formula	symmetry	system	experiment	method	result
AlIn2AsP2	Cc	-	-	r²SCAN+rVV10	heat of formation -0.46 eV/atom
WFe4B2P	I4/mcm	-	-	DFT (r2SCAN)	density 9.08 g/cm3; ΔE vs. competing phases 170 meV/atom; cohesive energy per atom 5.46 eV/atom; density of states at the Fermi level 0.28 per eV per atom
MnCoIrSi	F-43m	-	-	DFT (r2SCAN)	magnetic moment per atom 1.39 μ_B/atom
Li5N	C2/c	-	-	DFT (r2SCAN)	heat of formation -0.26 eV/atom
FeNiLaCaO6	Pc	-	-	r²SCAN+U	heat of formation -2.36 eV/atom
ZrRhMnO5	P2_1/c	-	-	r²SCAN+U	magnetic moment per atom 0.00 μ_B/atom
TaScO3S	P2/c	-	-	r²SCAN+rVV10	atomic volume 13.3 Å³/atom
Fe9C2	P321	-	-	DFT (r2SCAN)	theoretical bandgap energy 0.00 eV
BaV4O10·4H2O	P-1	-	-	r²SCAN+U	density 3.36 g/cm3; ΔE vs. competing phases 12 meV/atom
NiO	P63/mmc	-	NiO (Fm-3m): volume = 9.08 Å³/atom (diffraction)	hybrid DFT (HSE06)	atomic volume 9.1 Å³/atom
Pt2MoTi	Cmcm	-	-	r²SCAN, harmonic	r2SCAN-calculated lowest optical vibrational frequency at Γ (minus sign for imaginary modes) 83 cm-1; max. phonon frequency at q = 0 (r2SCAN, without NAC) 265 cm-1; lowest cell-doubling phonon frequency (r2SCAN, negative if imaginary) 32 cm-1; phonon ω_min (r2SCAN, negative if imaginary, else 0) 0 cm-1; max. phonon freq. (r2SCAN) 298 cm-1; mean vibrational frequency from the r²SCAN functional 166 cm-1
SnCrAuTe5	Pm	-	-	r²SCAN+rVV10	magnetic moment per atom 0.00 μ_B/atom
SnPbCa2TeSe3	Pmmm	-	-	DFT (r2SCAN)	magnetic moment per atom 0.00 μ_B/atom
skutterudite CoAs3	Im-3	(100) surface, no spin	-	DFT (r2SCAN)	work function φ 5.02 eV
VZrSbO7	P2_1/c	-	-	r²SCAN+rVV10	atomic volume 14.7 Å³/atom
BaO	P4_2/mnm	-	BaO (Fm-3m): cohesive energy = 233.3 kcal/mol, or 5.058 eV per atom (experimental atomization energy per formula unit); BaO (halite, Fm-3m): density = 6.09 g/cm³ (calculated from molar volume)	DFT (r2SCAN)	density 4.71 g/cm3; ΔE vs. competing phases 96 meV/atom; cohesive energy per atom 5.10 eV/atom
Ni2CoB	Pnma	-	-	DFT (r2SCAN)	max. atomic moment 1.51 μ_B; magnetisation μ0M 0.61 T; abs(P(EF)) 38 %; energetic preference for ferromagnetism over the lowest-lying alternative ordering 14 meV per magnetic atom
GaMn2Zn2BiTe4	Pmn2_1	-	-	r²SCAN+rVV10	magnetic moment per atom 0.00 μ_B/atom
Li2Al2CrO5	C2/m	-	-	r²SCAN+U	density 3.87 g/cm3; ΔE vs. competing phases 57 meV/atom
ZrNa2TeO6	P2_1/c	-	-	hybrid DFT (HSE06)	theoretical bandgap energy 4.72 eV
Cu2LaBaO4	Pmma	-	-	hybrid DFT (HSE06)	max. atomic moment 0.63 μ_B; magnetisation μ0M 0.00 T
AlMn3NaO8	P-1	-	-	hybrid DFT (HSE06)	theoretical bandgap energy 3.47 eV
Ni3Fe3LiSiP3	P-6m2	-	-	DFT (r2SCAN)	ΔE vs. competing phases 18 meV/atom; density of states at the Fermi level 0.46 per eV per atom
Ni3Zn4Cd2Mg12O21	Cm	-	-	r²SCAN+U	shear elastic modulus 100 GPa; modulus of elasticity in tension 251 GPa
(310)-oriented xenotime YPO4 surface	-	-	-	r²SCAN+rVV10	surface energy σ 1.13 J m-2
Ag4Se	P2_1/m	-	-	r²SCAN+rVV10	atomic volume 18.3 Å³/atom
Ir2Co2LaB4	P-4	-	-	DFT (r2SCAN)	bulk modulus B 217 GPa
GaInPb2Te5	P3m1	-	-	r²SCAN+rVV10	atomic volume 35.0 Å³/atom
MoSr3Te5	P-62m	-	-	DFT (r2SCAN)	heat of formation -1.28 eV/atom
CrFe3O8	Cmmm	-	-	DFT (r2SCAN)	atomic volume 9.6 Å³/atom
Al2Ni2O5	P-3	-	-	r²SCAN+U	heat of formation -2.37 eV/atom
Mo2Sr3O7	C2/c	bands: r2scan, kelvin: 600	-	r²SCAN+DMFT on the frontier bands at 600 K, paramagnetic	PM-phase gap of the frontier-band model within DMFT 0.0 eV; frontier-band DMFT long-time local moment 1.2 μ_B